Calculated properties

When La₂OSeF₂ in R3̄m is calculated with DFT (PBEsol), the V/N is 18.0 A^3/atom.

When HfAg₅ in P4/mmm is calculated with DFT (PBEsol), the V/N is 17.3 A^3/atom.

When CaZnN in P4₂/mmc is calculated with HSE06 hybrid DFT, the V/N is 16.6 A^3/atom.

When Ag₃SnF₇ in Cm is calculated with r2SCAN meta-GGA, the V/N is 14.2 A^3/atom.

When PtAu₃ in C2/m (-1.2% biaxial strain in the (001) plane) is calculated with SG4, the V/N is 16.3 A^3/atom.

When A15 Mo₃Si in Pm3̄n is calculated with PET-OMat-S (machine-learned potential), the V/N is 14.7 A^3/atom. In experiments on it, the volume is 14.58 Å³/atom (diffraction).

We ran PET-OMAD-S (machine-learned potential) on TiMo in Fd3̄m and found that its V/N is 15.4 A^3/atom.

When ordered Cd₀.₈Hg₀.₂Se in R3m (at 8 GPa) is calculated with DFT (PBEsol), the V/N is 25.2 A^3/atom.

We ran DFT (PBEsol) on DyIrSi₃ in I4mm (+1% uniaxial strain along [100]) and found that its V/N is 16.9 A^3/atom.

We ran PET-OMat-S (machine-learned potential) on Ti₃AuN in Pm3̄m (+3% biaxial strain in the (001) plane) and found that its V/N is 14.7 A^3/atom.

We ran r2SCAN0 on delafossite ScCuO₂ in R3̄m (+0.5% biaxial strain in the (11-20) plane) and found that its V/N is 12.7 A^3/atom. Experimentally, unstrained ScCuO2 (R-3m) has a volume of 12.75 Å³/atom (diffraction).

When α-WO₃ in P4/ncc (+1% biaxial strain in the (001) plane) is calculated with HSE06 hybrid DFT (remark: doubtful), the V/N is 13.9 A^3/atom. As measured, unstrained WO3 (P4/ncc) has a volume of 13.74 Å³/atom (diffraction).

When Mg2Al2S3Te2 in P-3m1 (at 4.5 GPa) is calculated with rVV10, the V/N is 22.5 A^3/atom.

We ran r2SCAN meta-GGA on Fe₄TiSi₃ in P4/mmm and found that its V/N is 10.7 A^3/atom.

We ran r2SCAN meta-GGA on Zr₄TiGa in P4/mmm and found that its V/N is 20.9 A^3/atom.

We ran optB88-vdW on TiTaCr4 in F-43m (+2% biaxial strain in the (110) plane) and found that its V/N is 13.7 A^3/atom.

We ran HSE06+D3(BJ) on TiTe2 in P63mc and found that its V/N is 24.9 A^3/atom. In the lab, TiTe2 (P-3m1) shows a volume of 26.76 Å³/atom (diffraction).

We ran r2SCAN+rVV10 on Cs₂CoS₂F in P3̄m1 (+0.75% uniaxial strain along [0001]) and found that its V/N is 21.8 A^3/atom.

When CsO in Cmce (+0.75% uniaxial strain along [010]) is calculated with r2SCAN meta-GGA, the V/N is 26.3 A^3/atom. Measurements on unstrained CsO (Immm) find a volume of 26.11 Å³/atom (diffraction).

When Fe2GaV in Fm-3m is calculated with r2SCAN meta-GGA, the V/N is 11.4 A^3/atom.

When Sc₂ZrPd₃ in P4/mmm is calculated with r2SCAN+SOC, the V/N is 18.0 A^3/atom.

We ran GAM on ScInAl₂N₄ in R3m (+0.5% biaxial strain in the (0001) plane) and found that its V/N is 10.5 A^3/atom.

When CsK2BiF6 in R3 (at 3 GPa) is calculated with HSE06 hybrid DFT, the V/N is 19.9 A^3/atom.

When SrCdC2N4 in Cmcm is calculated with r2SCAN meta-GGA, the V/N is 16.1 A^3/atom.

When V₂CSi in Pmn2₁ is calculated with r2SCAN+SOC, the V/N is 11.5 A^3/atom.

We ran PET-MAD-S 1.6 (machine-learned potential) on Y6WO12 in R-3 and found that its V/N is 13.5 A^3/atom. Experiment gives it a volume of 13.48 Å³/atom (diffraction).

We ran PBEsol+D3(BJ) on H₂Hg₂O₃ in P3̄m1 and found that its V/N is 11.4 A^3/atom.

When Ca3In2Al in Cmmm is calculated with BEEF-vdW, the V/N is 28.4 A^3/atom.

We ran r2SCAN meta-GGA on CuInAl₃GaO₈ in R3m (-1% biaxial strain in the (0001) plane) and found that its V/N is 10.0 A^3/atom.

We ran r2SCAN+D3(BJ)-ATM on ZrOHI in R3̄m (at 4 GPa) and found that its V/N is 15.0 A^3/atom.

We ran DFT (PBEsol) on NbIr2Cu in I4/mmm and found that its V/N is 14.2 A^3/atom.

When CdZn₄S₃Te₂ in R3m is calculated with MACE-MPA-0 (machine-learned potential), the V/N is 25.1 A^3/atom.